{"compound": "Cd1 Mn2 O4", "space_group": "Fddd, no. 70", "method": "r2SCAN+U", "crystal density [g/cm³]": 5.66, "lab value": "Cd1 Mn2 O4 (I41/amd): density 5520 kg/m³"}
{"compound": "Cr1 Cu1 S4 Sn1", "space_group": "Imma, no. 74", "system": "gap: HSE06, wavelength: 248, period: 100, width: 30, height: 200", "method": "Meep, on r2SCAN with the gap of HSE06", "wire-grid PER at 248 nm [dB]": 53.5, "wire grid polarizer transmission (248 nm) [%]": 32}
{"compound": "ordered Ba₀.₇₅Sr₀.₂₅O", "space_group": "Pm3̄m, no. 221", "method": "HSE06", "calculated direct gap Eg^dir [eV]": 3.45, "calculated band gap with SOC [eV]": 3.34, "crystal density [g/cm³]": 5.78, "decomposition energy (negative if stable) [meV/atom]": 34}
{"compound": "I3 La4 Sn2", "space_group": "P3̄m1, no. 164", "method": "r2SCAN+rVV10", "cell volume per atom [Å3/atom]": 38.0}
{"compound": "Cu8 Ge1", "space_group": "I4/mmm, no. 139", "method": "revTPSS", "formation energy [eV atom⁻¹]": -0.03}
{"compound": "F7 K1 Sn1 Zr1", "space_group": "Pmna, no. 53", "system": "start: r²SCAN", "method": "G0W0 from r2SCAN", "G0W0-corrected r2SCAN minimum direct band gap [eV]": 7.58, "minimum direct gap minus fundamental gap from G0W0 on top of r2SCAN [eV]": 0.22}
{"compound": "Mn1 Mo1 Zr1", "space_group": "Imma, no. 74", "method": "r2SCAN", "crystal density [g/cm³]": 7.90, "decomposition energy (negative if stable) [meV/atom]": 43, "cohesive energy (E_coh) [eV atom⁻¹]": 4.95, "electronic density of states at the Fermi level N(EF) [per eV per atom]": 0.69}
{"compound": "Ba1 Ge2 Li2 Mg2", "space_group": "R3̄m, no. 166", "method": "rev-vdW-DF2", "cell volume per atom [Å3/atom]": 22.6, "lab value": "volume 22.88 Å³/atom (298 K, diffraction)"}
{"compound": "Ba1 In2 Mg2", "space_group": "I4/mmm, no. 139", "method": "r2SCAN+rVV10", "crystal density [g/cm³]": 4.68, "decomposition energy (negative if stable) [meV/atom]": -22, "cohesive energy (E_coh) [eV atom⁻¹]": 2.64, "electronic density of states at the Fermi level N(EF) [per eV per atom]": 0.43}
{"compound": "Co2 Ge2 Nd1", "space_group": "I4/mmm, no. 139", "method": "r2SCAN+rVV10", "remark": "4f moments left out", "net spin moment [Bohr magnetons per atom]": 0.00}
{"compound": "Ac5 O12 Rh2", "space_group": "C2/m, no. 12", "method": "r2SCAN", "formation energy [eV atom⁻¹]": -2.74}
{"compound": "Cr1 Mg1 O4", "space_group": "Cmcm, no. 63", "method": "HSE06", "calculated direct gap Eg^dir [eV]": 4.03, "crystal density [g/cm³]": 3.18, "decomposition energy (negative if stable) [meV/atom]": 8}
{"compound": "inverse spinel FeGa₂O₄", "space_group": "Imma, no. 74", "method": "r2SCAN+U", "calculated band-gap energy [eV]": 0.73}
{"compound": "(111)-oriented Al1 Co1 Fe2 surface", "space_group": "P4/nmm, no. 129", "method": "r2SCAN", "surface formation energy [J/m²]": 2.48}
{"compound": "Ca1 O4 Tm2", "space_group": "Fd3̄m, no. 227", "method": "HSE06", "remark": "4f moments left out", "net spin moment [Bohr magnetons per atom]": 0.00}
{"compound": "Cs1 Hg4 Sr1", "space_group": "P6/mmm, no. 191", "method": "PBEsol", "ω_log [meV]": 4.3, "intrinsic London penetration depth [nm]": 74, "coherence length ξ of the defect-free superconductor [nm]": 840, "λep⟨(ħω)²⟩ [meV²]": 19}